{"compound": "Cs2SeI4", "space_group": "I4/mmm", "system": "+3% biaxial strain in the (001) plane", "method": "r2SCAN+D4", "calculated band gap [eV]": 1.79}
{"compound": "CdIn2SiP4", "space_group": "I-42m", "method": "r2SCAN meta-GGA", "calculated band gap [eV]": 1.70}
{"compound": "MgInGaHfO6", "space_group": "R3", "method": "HSE06 hybrid DFT", "calculated band gap [eV]": 4.65}
{"compound": "MgCd4Se5", "space_group": "R3m", "system": "+2.4% biaxial strain in the (0001) plane", "method": "HISS", "calculated band gap [eV]": 2.02}
{"compound": "CuAgGeSeTe2", "space_group": "P21", "method": "r2SCANh", "calculated band gap [eV]": 0.58}
{"compound": "RbMgN3O6", "space_group": "R3", "system": "at the lattice parameters of CsMgN3O6", "method": "HSE06 hybrid DFT", "calculated band gap [eV]": 4.70}
{"compound": "wurtzite ZnTe", "space_group": "P63mc", "system": "+4.5% uniaxial strain along [0001], other dimensions held", "method": "MN15-L", "calculated band gap [eV]": 1.56, "observed": "ZnTe (P63mc): band gap = 2.3 eV (nanostructure, micro-photoluminescence of single nanowires at room temperature)"}
{"compound": "TiPt2Se4Te2", "space_group": "P-3m1", "method": "HSE06 hybrid DFT", "calculated band gap [eV]": 0.00}
{"compound": "CaSiTeO6", "space_group": "P-6c2", "method": "HLE16", "calculated band gap [eV]": 3.69}
{"compound": "Mn2AlIn3", "space_group": "Fmmm", "method": "HSE06 hybrid DFT", "calculated band gap [eV]": 0.00}
{"compound": "ordered In0.25Ga0.5Al0.25As", "space_group": "Pmm2", "system": "(001) biaxial strain, ε = -1.6%", "method": "r2SCAN meta-GGA", "calculated band gap [eV]": 1.01}
{"compound": "ordered Si0.5Sn0.5", "space_group": "R-3m", "method": "HSE06 hybrid DFT", "calculated band gap [eV]": 0.93}